First-principles data

DFT (PBE) predicts that NaNbO₃ (Amm2) (uniaxial strain ε = -1% along [010]) has an effective mass of electrons of 0.49 m0. DFT (PBEsol) predicts that SnSiO4 (P-3m1) has a formation energy from the elements of -1.87 eV per atom. SevenNet-0 (machine-learned potential) predicts that ordered Ba₀.₅Ca₀.₅RuO₃ (Amm2) has a formation energy from the elements of -1.73 eV per atom. DFT (PBEsol) gives ordered Hf₀.₂Zr₀.₈O₂ (R3̄m) (at a pressure of 10 GPa) a harmonic mean of the directional hole effective masses of 0.691 m0. revTPSS gives Mo (Im-3m) a DOS at EF of 0.584 states/eV per atom, a Fermi-surface average of vF of 8.176 10⁵ m/s, a VRH shear modulus G of 133.9 GPa, an aggregate Young's modulus Y (VRH) of 346.4 GPa, a second-order elastic constant C11 of 496.5 GPa and a second-order elastic constant C12 of 170.6 GPa. When it is measured, the shear modulus is 122 GPa (298 K), the Young's modulus is 324 GPa (bcc), the C11 is 460 GPa (bcc) and the C12 is 163 GPa (body-centered cubic, quoted earlier experiment). SevenNet-l3i5 (machine-learned potential) gives Sr2TiSnO6 (P4/mmm) a volume of 13.1 Å³/atom. PET-OMat-S (machine-learned potential) gives zinc-blende CdSe (F4̄3m) a volume of 29.9 Å³/atom. Measurements on CdSe (P63mc) find a volume of 28.05 Å³/atom (diffraction). r2SCAN meta-GGA predicts that Al3NP2 (P3m1) has a θD^el of 599.2 K. DFT-LDA predicts that SrSnCO (P3m1) has a calculated smallest direct gap of 0.600 eV. r2SCAN meta-GGA gives Te₂SO₉ (Cmmm) (at a pressure of 4 GPa) a volume of 12.4 Å³/atom. PET-OMAD-S (machine-learned potential) gives VWGeSi₃ (Amm2) a formation energy from the elements of -0.39 eV per atom. DFT (PBE) gives BiSbS₃ (C2) (+1.2% isotropic strain within the (100) plane) an a-axis length of 10.32 angstrom, a cell length b of 8.330 angstrom, a unit-cell parameter c of 7.057 angstrom, a calculated density of 4.832 g/cc, an average nearest-neighbour interatomic distance of 2.537 angstrom and a minimum distance from Bi to its nearest neighbors of 2.613 angstrom.